formula, space group, system, observed, theory, remark, result
MoSSe, -, two-dimensional (2D) nanosheet, -, r2SCAN+rVV10, doubtful, electron affinity χ 4.41 eV
Pb2SnO3, P21/m, -1.2% uniaxial strain along [100], -, rev-vdW-DF2, -, a-axis lattice constant 4.935 angstrom; b 3.969 angstrom; c-axis lattice parameter 11.93 angstrom; crystallographic density D_x 8.260 g/cm^3; avg. NN distance r_NN 2.265 angstrom; shortest Pb nearest-neighbour distance 2.331 angstrom
MnFe2Co, R-3m, "+2% [11-20] uniaxial strain, lateral dimensions fixed", -, DFT (PBE), doubtful, magnetization M 1.01 μ_B/atom
Fe2CoGa, P4/mmm, -, -, PET-OMat-S (machine-learned potential), -, formation energy -0.12 eV atom⁻¹
copper germanium telluride (Cu2GeTe3), Imm2, -, -, DFT (PBE), -, calculated energy gap 0.00 eV
Ga3PAs2, P3m1, -, -, GFN1-xTB (tight binding), -, G_VRH 30.52 GPa; Hill Young's modulus E_H 78.40 GPa; elastic constant C11 106.1 GPa; elastic constant C12 43.90 GPa; elastic constant C13 33.47 GPa; elastic constant C33 111.6 GPa
CuGaTi2S6, P4/mmm, -, -, MACE-MPA-0 (machine-learned potential), -, formation energy -0.30 eV atom⁻¹
ReMoO6, P4/mmm, -, -, DFT (PBE), -, average DOS within approximately ±0.2 eV of the Fermi level 0.165 states/eV per atom
CGeSi6, P3m1, -, -, PET-MAD-S 1.6 (machine-learned potential), -, formation energy 0.26 eV atom⁻¹
InGa3S4, P3m1, -, -, DFT-LDA, -, average electron effective mass 0.17 m₀
LuBi2FeO6, R-3, pressure: 20 GPa, -, SCAN, -, average DOS within approximately ±0.2 eV of the Fermi level 0.300 states/eV per atom; electron spin polarization in an energy window around E_F -100 %; largest local magnetic moment (spin contribution) 0.866 μ_B
Ag3IBr2, P-3m1, -, -, MACE-MPA-0 (machine-learned potential), -, formation energy -0.40 eV atom⁻¹
tantala (Ta2O5), Cm, uniaxially strained by +4.5% along [001], unstrained Ta2O5 (rhombic): density 8.2 g/cm³, DFT (PBE), -, a-axis lattice constant 12.78 angstrom; b 7.030 angstrom; c-axis lattice parameter 7.533 angstrom; crystallographic density D_x 7.776 g/cm^3; avg. NN distance r_NN 1.947 angstrom; shortest Ta nearest-neighbour distance 1.845 angstrom
AlInN2, Pmma, -, -, rev-vdW-DF2, -, formation energy -0.24 eV atom⁻¹
AlGaS3, R3c, -, -, HSE06@PBE, -, calculated lowest direct band-gap energy E_dir 2.386 eV
Ga6P3AsSb2, Pm, -, -, revPBE, doubtful: the gap is so narrow that the bands may be crossed or inverted, calculated lowest direct band-gap energy E_dir 0.069 eV
Li2IrOsO6, R-3, biaxially strained by -1% in the (0001) plane, -, DFT (PBE), -, V/N 10.0 Å³/atom
Co5Pd3, P-6m2, -0.5% uniaxial strain along [0001], -, DFT (PBE), -, strain averaged over the two transverse directions 0.138 %
Co5PtNi4, P3m1, -, -, DFT (PBEsol), -, magnetization M 1.14 μ_B/atom
rock-salt scandium nitride, -, biaxially strained by -1.5% in the (001) plane, "unstrained ScN (rock salt, Fm-3m): band gap 1.2 eV (ARPES)", DFT (PBEsol), -, calculated energy gap 0.00 eV
Mg2CdZn2O5, R3m, uniaxially strained by -2% along [11-20], -, DFT-LDA, -, calculated energy gap 0.60 eV
MoCo3, Pm-3m, keeping the TaCo3 lattice, -, DFT (PBEsol), without LO-TO splitting, highest phonon wavenumber at q = 0 (without LO–TO splitting) 224 cm^-1
VMoN2, P-3m1, -, -, MACE-MPA-0 (machine-learned potential), -, V/N 9.5 Å³/atom
In3GaSe3S, P3m1, -, -, SevenNet-l3i5+D3(BJ) (machine-learned potential), -, V/N 27.7 Å³/atom